Formula	Symmetry	System	Theory	Remark	Volume [Å³/atom]	measured
Ta7W	Cmmm	-	PET-MAD-S 1.6 (machine-learned potential)	-	18	-
Hg3Zn2Se2Te3	Imm2	-	r²SCAN	-	30	-
PbGeBr4	C2/m	-	r2SCAN+rVV10+SOC	-	32	-
Pb3ZnS2Se2	P3m1	-	vdW-DF	doubtful: it relaxed to a cell whose proportions differ from the given one's by over 8%	34	-
Fe2Pd2Ni3	C2/m	-0.8% isotropic strain within the (001) plane	PET-OMat-S (machine-learned potential)	-	12	-
Cu3AgPb2Te6	P1	+1.5% uniaxial deformation along [001]	SevenNet-0 (machine-learned potential)	-	32	-
V4GaS8	F-43m	+1.5% isotropic strain within the (001) plane	PET-OMAD-S (machine-learned potential)	-	17	unstrained V4GaS8 (F-43m): volume 17.34 Å³/atom (diffraction)
Ba3Cd4Ge2	C2/m	-	PET-MAD-S 1.6 (machine-learned potential)	-	32	-
Ga5SeS4	Immm	-	r2SCAN+SOC	-	18	-
KPH	P1	-3% uniaxial deformation along [100]	r²SCAN	doubtful: it relaxed to a cell whose proportions differ from the given one's by over 8%	25	-
In3GaAs3P	P4/mmm	-2.4% isotropic strain within the (001) plane	GGA-PBEsol	-	20	-
Ti6CrSb2	Amm2	at 3 GPa	PET-OMAD-S (machine-learned potential)	-	17	-
Ti4C2AsSe	P-6m2	-	HSE	-	13	-
CuAg2O	C2/m	-	GGA-PBEsol	-	13	-
MgHg5SeTe5	P3m1	-	LAK	-	36	-
PdNi2CuIn2	Cmmm	-	PET-OMat-S (machine-learned potential)	-	17	-